Na2BeGeAs2 (P3m1, no. 156) by r2SCAN meta-GGA -> volume 21 Å³/atom
ScPdAg2 (Pmmn, no. 59) by r2SCAN meta-GGA -> volume 17 Å³/atom
Na5LuMo4O16 (I41/a, no. 88) by r2SCAN meta-GGA -> volume 14 Å³/atom; vs lab value: volume = 14.04 Å³/atom (diffraction)
Na2ZnSe2 (Ibam, no. 72) by r2SCAN meta-GGA -> volume 24 Å³/atom
WCrIr6 (P-6m2) by r2SCAN meta-GGA -> volume 14 Å³/atom
Y5Ga2Ge (I4/mcm) by r2SCAN meta-GGA -> volume 25 Å³/atom
V8W3Al (R3m, no. 160) by r2SCAN meta-GGA -> volume 14 Å³/atom
Tl4Sb2O5 (Cm) by r2SCAN meta-GGA -> volume 24 Å³/atom